Computed values

| crystal | symmetry | case | theory | remark | result | measured |
|---|---|---|---|---|---|---|
| rhombohedral ordered Sn₀.₂Ge₀.₈Se₀.₈Te₀.₂ | R3m, #160 | (0001) in-plane biaxial strain of +1.5% | SevenNet-l3i5 (machine-learned potential) | - | V/N 25.9 Å³/atom | - |
| RbVOBr2Cl2 | C2 | - | WC | doubtful: it includes the strain energy of another functional's geometry | energy of mixing ΔE_mix (reference states: RbVOBr₄ and RbVOCl₄, both in space group C2) 1.878 meV/atom | - |
| tetragonal MgAg₂SiS₄ | I-42m, #121 | - | DFT-LDA | doubtful | hole effective mass (harmonic mean over directions) 0.524 m0 | - |
| rhombohedral BaTa₂As₂O₁₁ | R-3m, #166 | (11-20) in-plane biaxial strain of +2.4% | AM05 | - | calculated VBM–CBM gap 2.69 eV | - |
| monoclinic ordered CaZnSe₀.₅Te₁.₅ | Cm, #8 | - | DFT (PBEsol) | - | enthalpy of formation -0.96 eV atom⁻¹ | - |
| hexagonal Ba₂NiCuAs₂ | P-6m2, #187 | - | r²SCAN+rVV10 | - | V/N 24.1 Å³/atom | - |
| tetragonal Ta₂Si | I4/mcm, #140 | uniaxial strain ε = +1.2% along [100] | HSE06 hybrid DFT | without LO-TO splitting | highest Γ-point phonon frequency 444 cm⁻¹ | - |
| cubic Mg₂C | Fm-3m, #225 | - | HSE06 hybrid DFT | - | calculated VBM–CBM gap 1.39 eV | - |
| orthorhombic BeZnTe₂ | Pmn2₁, #31 | uniaxial strain ε = +1.2% along [001] | vdW-DF2 | - | E(ε) − E(0) 0.596 meV/atom; uniaxial stress (tension positive) 0.593 GPa | - |
| rhombohedral NaRhSe₂ | R-3m, #166 | - | PET-MAD-S 1.6 (machine-learned potential) | - | GH 31.73 GPa; VRH Young's modulus 80.38 GPa; elastic stiffness c11 129.6 GPa; elastic stiffness c12 41.71 GPa; elastic stiffness c13 34.15 GPa; elastic stiffness c33 66.75 GPa | - |
| Fe3Ga2Al | P4/mmm | - | DFT (PBEsol) | - | net magnetic moment μ 0.34 μB/atom | - |
| Ba2Zn2BiSbF2 | P4mm | - | r2SCAN meta-GGA | - | V/N 24.7 Å³/atom | - |
| monoclinic Fr₂Li₃I₂Br₃ | C2/m, #12 | - | HSE06 hybrid DFT | - | calculated VBM–CBM gap 5.00 eV | - |
| orthorhombic ordered CdS₀.₂₅Te₀.₇₅ | Amm2, #38 | - | B1WC | - | V/N 31.4 Å³/atom | - |
| InAg6Al | P4/mmm | - | DFT (PBEsol) | - | average DOS within approximately ±0.2 eV of the Fermi level 0.286 states/eV per atom | - |
| orthorhombic ordered Ga₀.₄Al₀.₆P₀.₈As₀.₂ | Imm2, #44 | (010) plane strained biaxially by +2.4%, remaining dimensions unchanged | DFT-LDA | - | E(ε) − E(0) 14.44 meV/atom; average in-plane normal stress (+ tensile, − compressive) 4.575 GPa | - |
| K2LiNbO4 | I-4 | - | MACE-MPA-0 (machine-learned potential) | doubtful: it relaxed to a cell whose proportions differ from the given one's by over 8% | B0 40 GPa | - |
| orthorhombic BaS₃ | Aea2, #41 | - | r2SCAN meta-GGA | without LO-TO splitting | highest Γ-point phonon frequency 477 cm⁻¹ | - |
| ScAsO4 | I41/a | - | optB88-vdW | - | average electron effective mass 0.78 m0 | - |
| monoclinic ordered YAgTe₀.₅Se₁.₅ | Cm, #8 | - | PET-MAD-S 1.6 (machine-learned potential) | - | shear sound speed (polycrystalline) 2.022 km/s; ΘD (elastic) 227.4 K | - |
| A15 Nb3Pt | Pm-3n | - | vdW-DF-cx | - | V/N 17.0 Å³/atom | volume = 17.16 Å³/atom (diffraction) |
| trigonal BaAlZn₂Ga₂ | P-3m1, #164 | - | PET-OMat-S (machine-learned potential) | - | lowest optical phonon frequency at Γ (imaginary shown as negative) 28.97 cm⁻¹ | - |
| Mg4ZnSe5 | I-4m2 | - | r²SCAN0 | - | calculated VBM–CBM gap 4.26 eV | - |
| orthorhombic ZrZnInAl | Pmmm, #47 | - | DFT (PBEsol) | - | B0 105 GPa | - |
| rhombohedral Zn₆SeTe₅ | R3, #146 | - | r2SCAN meta-GGA | - | hole effective mass (harmonic mean over directions) 0.284 m0 | - |
| MgCu2SnSe3Te | Cm | - | N12 | - | enthalpy of formation -0.39 eV atom⁻¹ | - |
| K3TaSe3S | Cm | - | rev-vdW-DF2 | - | enthalpy of formation -1.19 eV atom⁻¹ | - |
| In6N2P3As | P3m1 | - | HSE06 hybrid DFT | - | elastic stiffness c44 29.43 GPa; Poisson's ratio from the Hill-averaged bulk and shear moduli 0.313; Vickers hardness predicted by an empirical model 5.019 GPa; speed of sound (longitudinal, polycrystalline) 4.737 km/s; shear sound speed (polycrystalline) 2.470 km/s; ΘD (elastic) 291.6 K | - |
| tetragonal PtCo₂Si₂ | P4/mbm, #127 | - | r2SCAN meta-GGA | - | average DOS within approximately ±0.2 eV of the Fermi level 0.555 states/eV per atom | - |
| cubic Al₄AsBi₃ | P-43m, #215 | - | SevenNet-0 (machine-learned potential) | - | V/N 30.5 Å³/atom | - |
| rhombohedral In₄P₃N | R3m, #160 | - | r2SCAN meta-GGA | - | calculated density 5.090 g/cm³; average distance from each atom to its closest neighbor 2.408 angstrom; unit cell dimension a 4.022 angstrom; length of lattice vector c 39.56 angstrom; average of the 4 shortest interatomic distances from the N site 2.331 angstrom | - |
| LaNiGa | P4/nmm | - | HSE06 hybrid DFT | - | average DOS within approximately ±0.2 eV of the Fermi level 0.459 states/eV per atom | - |